Calculated properties

| crystal | space group | system | observed | functional | remark | highest Γ-point phonon frequency [cm⁻¹] |
|---|---|---|---|---|---|---|
| intermetallic PdAuZn | No. 107 | +2.25% biaxial strain in the (001) plane | - | DFT-HSE06 | without LO-TO splitting | 172 |
| InS (indium sulfide) | No. 58 | - | highest zone-centre phonon = 317.6 cm⁻¹ (single crystal, 300 K, Raman scattering) | DFT-r2SCAN | without LO-TO splitting | 338 |
| Ba$_{2}$FeO$_{2}$F$_{2}$ | No. 139 | - | - | HSE03 | without LO-TO splitting | 397 |
| In$_{4}$Ga$_{3}$Sb$_{2}$As$_{5}$ | No. 160 | - | - | DFT-r2SCAN | without LO-TO splitting | 251 |
| RbNaZn$_{2}$As$_{2}$ (rubidium sodium zinc arsenide) | No. 164 | - | - | PET-OMat-S (machine-learned potential) | without LO-TO splitting | 230 |
| In$_{4}$Al$_{2}$NSbAs$_{4}$ | No. 6 | - | - | DFT-PBEsol | without LO-TO splitting | 488 |
| orthorhombic NiGe | Pnma | -1% biaxial strain in the (001) plane | - | DFT-HSE06 | without LO-TO splitting | 283 |
| BaPb$_{2}$N$_{2}$ (barium lead nitride) | No. 164 | - | - | DFT-r2SCAN | without LO-TO splitting | 470 |
| Ba$_{2}$SeH$_{2}$ | No. 139 | - | - | DFT-HSE06 | without LO-TO splitting | 856 |
| ScInCaSe3 | Cmcm | - | - | MACE-MPA-0 (machine-learned potential) | without LO-TO splitting | 246 |
| CaPtSiGe$_{2}$ | No. 107 | - | - | PET-OMat-S (machine-learned potential) | without LO-TO splitting | 380 |
| GaGe$_{2}$Sb | No. 122 | at 4.5 GPa | - | DFT-r2SCAN | without LO-TO splitting | 301 |
| Hg$_{3}$GeO$_{4}$ | No. 1 | - | - | rVV10 | without LO-TO splitting | 722 |
| Mn$_{2}$GaC MAX phase | - | - | - | DFT-r2SCAN | without LO-TO splitting | 604 |
| MgBeGe2P4 | I-4 | -2% biaxial strain in the (110) plane | - | DFT-PBEsol | without LO-TO splitting | 552 |
| Si$_{5}$C$_{3}$ | No. 160 | -2% uniaxial strain along [0001] | - | non-SCC DFTB (tight binding) | doubtful: it relaxed to a cell whose proportions differ from the given one's by over 8%; without LO-TO splitting | 1072 |